Cu2GaAlO4 (#164)
functional: SevenNet-l3i5 (machine-learned potential)
VRH shear modulus G: 64.07 GPa
VRH Young's modulus: 170.1 GPa
elastic modulus C11: 239.1 GPa
elastic modulus C12: 80.39 GPa
elastic modulus C13: 106.0 GPa
elastic modulus C33: 508.6 GPa

SiGe (#187)
functional: LDA
VRH shear modulus G: 56.94 GPa
VRH Young's modulus: 139.5 GPa
elastic modulus C11: 171.4 GPa
elastic modulus C12: 48.46 GPa
elastic modulus C13: 31.76 GPa

ZnCd3Se4 (#215)
functional: PET-OMat-S (machine-learned potential)
VRH shear modulus G: 17.86 GPa
VRH Young's modulus: 47.45 GPa
elastic modulus C11: 60.55 GPa
elastic modulus C12: 38.88 GPa
elastic modulus C44: 24.97 GPa
Poisson's ratio (Voigt–Reuss–Hill average): 0.328

wurtzite InP
functional: PBEsol
VRH shear modulus G: 31.91 GPa
VRH Young's modulus: 82.57 GPa
elastic modulus C11: 112.9 GPa
elastic modulus C12: 48.91 GPa
elastic modulus C13: 36.57 GPa
experimental value: InP (F-43m): shear modulus 34.3 GPa (isotropic average of measured elastic constants), Young's modulus 89 GPa

wurtzite InAs (P63mc)
functional: PBE+D3(BJ)
remark: doubtful
VRH shear modulus G: 23.18 GPa
VRH Young's modulus: 60.81 GPa
elastic modulus C11: 86.41 GPa
elastic modulus C12: 43.76 GPa
elastic modulus C13: 29.40 GPa
elastic modulus C33: 105.8 GPa
experimental value: InAs (F-43m): shear modulus 28 GPa, Young's modulus 74 GPa

Pb2RuNbO6 (P4/mmm)
functional: SevenNet-l3i5 (machine-learned potential)
VRH shear modulus G: 62.87 GPa
VRH Young's modulus: 167.1 GPa
elastic modulus C11: 280.9 GPa
elastic modulus C12: 96.74 GPa
elastic modulus C13: 103.5 GPa
elastic modulus C33: 292.2 GPa

RuNiSi4 (#166)
functional: PET-OMat-S (machine-learned potential)
VRH shear modulus G: 31.95 GPa
VRH Young's modulus: 89.51 GPa
elastic modulus C11: 185.3 GPa
elastic modulus C12: 132.1 GPa
elastic modulus C13: 123.9 GPa
elastic modulus C33: 226.4 GPa

ScIn2AlO6 (#146)
functional: SevenNet-l3i5+D3(BJ) (machine-learned potential)
VRH shear modulus G: 79.77 GPa
VRH Young's modulus: 207.3 GPa
elastic modulus C11: 309.3 GPa
elastic modulus C12: 145.6 GPa
elastic modulus C13: 107.2 GPa
elastic modulus C33: 234.5 GPa

Sc2Fe3Ga (#194)
functional: PET-OMat-S (machine-learned potential)
VRH shear modulus G: 57.04 GPa
VRH Young's modulus: 142.3 GPa
elastic modulus C11: 185.5 GPa
elastic modulus C12: 54.50 GPa
elastic modulus C13: 47.98 GPa
elastic modulus C33: 173.2 GPa

Ag2PbSnS4 (C2/m)
functional: PET-OMat-S (machine-learned potential)
VRH shear modulus G: 17.03 GPa
VRH Young's modulus: 46.63 GPa

FeMnB8 (#10)
functional: SevenNet-l3i5 (machine-learned potential)
VRH shear modulus G: 105.9 GPa
VRH Young's modulus: 277.9 GPa

Pt3Pd5Si8 (#8)
functional: PET-OMat-S (machine-learned potential)
VRH shear modulus G: 62.96 GPa
VRH Young's modulus: 166.2 GPa

InGaAl2O6 (#8)
functional: MACE-MPA-0 (machine-learned potential)
VRH shear modulus G: 65.27 GPa
VRH Young's modulus: 171.3 GPa
Poisson's ratio (Voigt–Reuss–Hill average): 0.312
longitudinal sound speed in the polycrystalline material: 6.926 km s⁻¹
transverse wave speed cT in a polycrystalline solid: 3.621 km s⁻¹
θD^el: 539.7 K

TiTaCo2 (#123)
functional: EAM (force field)
VRH shear modulus G: 45.20 GPa
VRH Young's modulus: 122.8 GPa
elastic modulus C11: 201.5 GPa
elastic modulus C12: 82.01 GPa
elastic modulus C13: 156.1 GPa
elastic modulus C33: 200.8 GPa

Ta2TiCN2 (#6)
functional: MACE-MPA-0 (machine-learned potential)
VRH shear modulus G: 90.49 GPa
VRH Young's modulus: 241.6 GPa

Ni2InSb (Immm)
functional: PET-OMat-S (machine-learned potential)
VRH shear modulus G: 4.94 GPa
VRH Young's modulus: 14.59 GPa
Poisson's ratio (Voigt–Reuss–Hill average): 0.477
longitudinal sound speed in the polycrystalline material: 3.508 km s⁻¹
transverse wave speed cT in a polycrystalline solid: 0.741 km s⁻¹
θD^el: 99.37 K

Ba2SbVO6 (#123)
functional: PET-OMat-S (machine-learned potential)
VRH shear modulus G: 91.01 GPa
VRH Young's modulus: 222.9 GPa
elastic modulus C11: 276.2 GPa
elastic modulus C12: 80.15 GPa
elastic modulus C13: 73.02 GPa
elastic modulus C33: 217.2 GPa

Si3N4 (#227), using the Ge3N4 cell parameters
functional: PBE
VRH shear modulus G: 142.1 GPa
VRH Young's modulus: 295.4 GPa
elastic modulus C11: 216.5 GPa
elastic modulus C12: 52.01 GPa
elastic modulus C44: 204.9 GPa
experimental value: unstrained Si3N4 (P63/m): Young's modulus 290 GPa (hot-pressed engineering ceramic); unstrained Si3N4 (phase not stated): shear modulus 126 GPa

Al8PAs6Sb (#25)
functional: PET-OMAD-S (machine-learned potential)
VRH shear modulus G: 35.74 GPa
VRH Young's modulus: 90.94 GPa

LuNbSi2 (#26)
functional: PET-OMAD-S (machine-learned potential)
VRH shear modulus G: 84.70 GPa
VRH Young's modulus: 210.8 GPa

TaCoCr (#156)
functional: MACE-MPA-0 (machine-learned potential)
VRH shear modulus G: 58.70 GPa
VRH Young's modulus: 159.7 GPa
elastic modulus C11: 281.2 GPa
elastic modulus C12: 162.8 GPa
elastic modulus C13: 126.3 GPa
elastic modulus C33: 314.9 GPa

cubic SrF2 (#225)
functional: PET-MAD-S 1.6+D3(BJ) (machine-learned potential)
VRH shear modulus G: 37.51 GPa
VRH Young's modulus: 96.50 GPa
elastic modulus C11: 128.7 GPa
elastic modulus C12: 48.54 GPa
elastic modulus C44: 35.88 GPa
experimental value: shear modulus 35 GPa (cubic, 293 K, polycrystal average from single-crystal data), Young's modulus 90 GPa, C11 124 GPa, C12 43.05 GPa (fluorite, single crystal, 300 K, ultrasonic), C44 31.28 GPa (fluorite, single crystal, 300 K, ultrasonic)

1T-SnSSe
functional: MACE-MPA-0+D3(BJ) (machine-learned potential)
VRH shear modulus G: 19.48 GPa
VRH Young's modulus: 48.67 GPa
elastic modulus C11: 109.7 GPa
elastic modulus C12: 37.78 GPa
elastic modulus C13: 8.33 GPa
elastic modulus C33: 30.36 GPa

CrTiN2 (#194)
functional: MACE-MPA-0 (machine-learned potential)
VRH shear modulus G: 102.2 GPa
VRH Young's modulus: 266.3 GPa
elastic modulus C11: 368.1 GPa
elastic modulus C12: 125.8 GPa
elastic modulus C13: 159.3 GPa
elastic modulus C33: 401.2 GPa

Ta2ZrN3 (#174)
functional: PET-OMat-S (machine-learned potential)
VRH shear modulus G: 161.4 GPa
VRH Young's modulus: 403.4 GPa
elastic modulus C11: 456.3 GPa
elastic modulus C12: 185.3 GPa
elastic modulus C13: 142.0 GPa
elastic modulus C33: 575.4 GPa

Cd3ZnS3Se (Ima2)
functional: PET-OMat-S (machine-learned potential)
VRH shear modulus G: 20.13 GPa
VRH Young's modulus: 53.66 GPa
maximum zone-centre vibrational frequency of the computational cell: 279.7 cm⁻¹
energy difference ΔE with respect to the R3m ordered configuration: 1.027 meV atom⁻¹

Cd5HgS3Te3 (#156)
functional: Stillinger-Weber (force field)
VRH shear modulus G: 24.12 GPa
VRH Young's modulus: 62.29 GPa
elastic modulus C11: 80.13 GPa
elastic modulus C12: 33.96 GPa
elastic modulus C13: 32.02 GPa
elastic modulus C33: 91.73 GPa

Sc2PbSnO6 (#148)
functional: MACE-MPA-0 (machine-learned potential)
VRH shear modulus G: 54.95 GPa
VRH Young's modulus: 144.2 GPa
elastic modulus C11: 233.9 GPa
elastic modulus C12: 116.6 GPa
elastic modulus C13: 65.82 GPa
elastic modulus C33: 202.2 GPa

4H-Ge (P63/mmc)
functional: PET-OMat-S (machine-learned potential)
VRH shear modulus G: 41.16 GPa
VRH Young's modulus: 98.52 GPa
elastic modulus C11: 112.7 GPa
elastic modulus C12: 30.98 GPa
elastic modulus C13: 17.81 GPa
elastic modulus C33: 128.8 GPa
experimental value: Ge (Fd-3m): shear modulus 55.3 GPa, Young's modulus 138 GPa

EuZnS2 (R-3m)
functional: MACE-MPA-0 (machine-learned potential)
VRH shear modulus G: 15.17 GPa
VRH Young's modulus: 42.21 GPa
elastic modulus C11: 89.67 GPa
elastic modulus C12: 59.15 GPa
elastic modulus C13: 45.33 GPa
elastic modulus C33: 103.8 GPa

Fe2CoPt2 (#107)
functional: PET-OMat-S (machine-learned potential)
VRH shear modulus G: 62.15 GPa
VRH Young's modulus: 168.1 GPa
elastic modulus C11: 293.4 GPa
elastic modulus C12: 88.10 GPa
elastic modulus C13: 179.2 GPa
elastic modulus C33: 234.4 GPa

rock-salt KBr (#225)
functional: PBE+D3(BJ)
VRH shear modulus G: 8.39 GPa
VRH Young's modulus: 21.45 GPa
elastic modulus C11: 40.18 GPa
elastic modulus C12: 4.08 GPa
elastic modulus C44: 4.74 GPa
experimental value: shear modulus 7.94 GPa (rock salt, 293 K, Hill average of single-crystal constants, resonance), Young's modulus 27 GPa, C11 34.6 GPa (rock-salt, single crystal, 293 K), C12 5.8 GPa (adiabatic), C44 5.1 GPa (rock-salt, single crystal, 293 K)